With SevenNet-0 (machine-learned potential), we obtain for In3AlP3As (R3m) (remark: without LO-TO splitting) a highest zone-center phonon of 392 cm⁻¹.

With PET-OMat-S (machine-learned potential), we obtain for Sr2MnPbTe4 (P2/m) (on the lattice of Sr2CaPbTe4) (remark: without LO-TO splitting) a highest zone-center phonon of 128 cm⁻¹.

With r2SCAN, we obtain for AuInTe4 (C2/m, #12) (+1.5% biaxial strain in the (001) plane) (remark: without LO-TO splitting) a highest zone-center phonon of 182 cm⁻¹.

When unstrained CuO2Sr (Cmcm) is measured, the highest zone-centre phonon is 580 cm⁻¹ (single crystal, polarized far-infrared reflectivity fit). Calculations on orthorhombic CuO2Sr (+1.2% shear strain between [010] and [001]) with r2SCAN (remark: without LO-TO splitting) yield a highest zone-center phonon of 578 cm⁻¹.

Calculations on AuHfMgRu (F-43m, #216) with PET-MAD-S 1.6 (machine-learned potential) (remark: without LO-TO splitting) yield a highest zone-center phonon of 271 cm⁻¹.

Calculations on C2Ge3Pb3 (Pmm2, #25) with PBEsol (remark: without LO-TO splitting) yield a highest zone-center phonon of 664 cm⁻¹.

With PBEsol, we obtain for Al4AuRu3 (Pmmm, #47) (remark: without LO-TO splitting) a highest zone-center phonon of 365 cm⁻¹.

Calculations on HgO (R3m) (on the lattice of CdO) with PBEsol (remark: without LO-TO splitting) yield a highest zone-center phonon of 393 cm⁻¹.

With PBEsol, we obtain for F3FrK2 (P-3m1, #164) (+2.4% uniaxial strain along [0001]) (remark: without LO-TO splitting) a highest zone-center phonon of 268 cm⁻¹.

Calculations on Al4N3P (P3m1, #156) (on the lattice of Ga4N3P) with PBEsol (remark: without LO-TO splitting) yield a highest zone-center phonon of 697 cm⁻¹.

With HSE06+D3, we obtain for YAlCl6 (C2) (remark: without LO-TO splitting) a highest zone-center phonon of 369 cm⁻¹.

Calculations on AgHSe (Aem2, #39) with r²SCAN+D3(BJ) (remark: without LO-TO splitting) yield a highest zone-center phonon of 2354 cm⁻¹.

Calculations on Cs2KIrO6 (Fm-3m) with PBEsol (remark: without LO-TO splitting) yield a highest zone-center phonon of 777 cm⁻¹.

With SevenNet-0 (machine-learned potential), we obtain for InY3Zn2 (P4/mmm, #123) (remark: without LO-TO splitting) a highest zone-center phonon of 126 cm⁻¹.

With PBEsol, we obtain for BiK3Se4 (Cmmm, #65) (remark: without LO-TO splitting) a highest zone-center phonon of 184 cm⁻¹.

With r²SCAN+D3(BJ), we obtain for Mg6S5Te (Cm, #8) (remark: without LO-TO splitting) a highest zone-center phonon of 402 cm⁻¹.